formula	space group	case	method	remark	computed electronic band gap [eV]	measured
AlGa3P2As2	Cm	at 1 GPa	HSE06@PBE	-	2.0	-
trigonal Ti2VS2Se4	P3m1, trigonal	-	sX-LDA	-	0.0	-
α-cristobalite silicon(IV) oxide	P41212, tetragonal	applied [001]–[100] shear of +4.5%	HSE	doubtful: the cell may not be fully relaxed	7.4	unstrained SiO2 (amorphous, fused silica): band gap 9.0 eV (298 K)
Co3Al4	I4/mmm	-	r2SCAN+rVV10	-	0.0	-
orthorhombic Zr2Ru3PdSi2Ge	Amm2, orthorhombic	-	BEEF-vdW	-	0.0	-
orthorhombic FeSnPb	Ima2, orthorhombic	↑↓↑↓ spin stacking of (100) planes	GGA-PBEsol	-	0.0	-
trigonal Cd5MgSe4Te2	P3m1, trigonal	-	HSE	-	1.1	-
rhombohedral RbK4AuAs2	R-3m, rhombohedral	-	r2SCAN0	-	2.2	-
orthorhombic tungsten monoboride	-	-	GGA-PBEsol	-	0.0	band gap 0 eV (a metal, no gap)
rhombohedral Zn3Al2S5Se	R3, rhombohedral	biaxial ε∥ = +3%, (0001) plane	LDA (VWN)	-	1.8	-
triclinic C10H10O4Te2	P-1, triclinic	-	HSE06+D3	-	3.4	-
Cd2HgSe2Te	P3m1	-	r²SCAN	doubtful: the gap is so narrow that the bands may be crossed or inverted	0.0	-
monoclinic ScBiO3	Cc, monoclinic	+0.75% uniaxial deformation along [001]	HSE	-	3.8	-
monoclinic LiMgAg2Au3	C2, monoclinic	-	N12	-	0.0	-
Hf2ZrSiC4	P3m1	P3m1 order with 20% unlike pairs	RS-DDH+SOC	-	1.6	-
orthorhombic PbCd4Te5	Imm2, orthorhombic	-	mTASK	-	2.2	-